With PBE0@PBE, we obtain for Ba$_2$SrAl$_3$Si$_3$H$_3$ in R3, #146 a calculated band gap of 1.67 eV.
With PBE+U, we obtain for ZnO in F-43m a volume of 12.4 Å³ per atom. Experimentally, ZnO (P63mc) has a volume of 11.80 Å³/atom (diffraction).
With DFT-PBEsol, we obtain for FeSi-type OsSi in P213 a volume of 13.4 Å³ per atom. Experiment gives it a volume of 13.22 Å³/atom (diffraction).
With DFT-r2SCAN, we obtain for MoSiAs in P4/nmm, #129 a density of states within about 0.2 eV of the Fermi level of 0.538 states/eV per atom, a Drude plasma energy (mean over directions) of 4.154 eV, a Drude plasma energy (in the basal plane) of 4.345 eV, a Drude plasma energy (along c) of 3.744 eV, a resistivity times mean free path, ρλ (mean over directions) of 12.70 10⁻¹⁶ Ω m² and a resistivity times mean free path, ρλ (in the basal plane) of 11.79 10⁻¹⁶ Ω m².
Calculations on antifluorite Be$_2$C (at 15 GPa) with DFT-PBEsol yield a volume of 6.3 Å³ per atom. As measured, Be2C (Fm-3m) at ambient pressure has a volume of 6.77 Å³/atom (diffraction).
Calculations on SnCl$_4$ in I4/mmm, #139 with HSE06@PBE yield a calculated smallest direct gap of 2.618 eV.
Calculations on AuSb$_2$ in Pa$\bar{3}$, #205 (at 8 GPa) with PET-OMAD-S (machine-learned potential) yield a longitudinal speed of sound in a polycrystal of 3.874 km/s, a transverse speed of sound in a polycrystal of 1.625 km/s and an elastic Debye temperature of 192.8 K. Experimentally, AuSb2 (Pa-3) at ambient pressure has a Debye temperature of 152 K (from 197Au recoil-free fraction, Mössbauer recoil-free fraction).
Calculations on Cs$_3$Bi in Fm$\bar{3}$m, #225 with GW (G0W0 from PBE) yield a calculated band gap of 0.94 eV. As measured, Cs3Bi (Fm-3m) has a band gap of 0.55 eV (β).
With DFT-PBE, we obtain for Ga$_3$AlP$_4$ in P$\bar{4}$m2, #115 a formation energy of -0.48 eV per atom.
Calculations on W in Im$\bar{3}$m, #229 (-2% biaxial strain in the (111) plane) with GFN1-xTB (tight binding) yield a volume of 16.7 Å³ per atom. Experiment gives unstrained W (Im-3m) a volume of 15.85 Å³/atom (298 K, diffraction).
Calculations on zinc-blende GaP in F-43m (-1.6% biaxial strain in the (001) plane) with DFT-PBEsol yield a density of 4.237 g/cm³, a mean distance to the nearest neighbour of 2.341 Å, a shortest distance from Ga to its first shell of neighbours of 2.341 Å, a longest distance from Ga to its first shell of neighbours of 2.341 Å and a strain normal to the (001) plane of 1.445 %. Experimentally, unstrained GaP (zincblende, F-43m) has a density of 4.129 g/cm³.
Calculations on zinc-blende GaSb in F$\bar{4}$3m, #216 with DFT-PBEsol yield a lattice constant a of 6.112 Å, a density of 5.571 g/cm³ and a mean distance to the nearest neighbour of 2.646 Å. When it is measured, a = 6.095 Å (zincblende, 77 K) and the density is 5.614 g/cm³ (zincblende).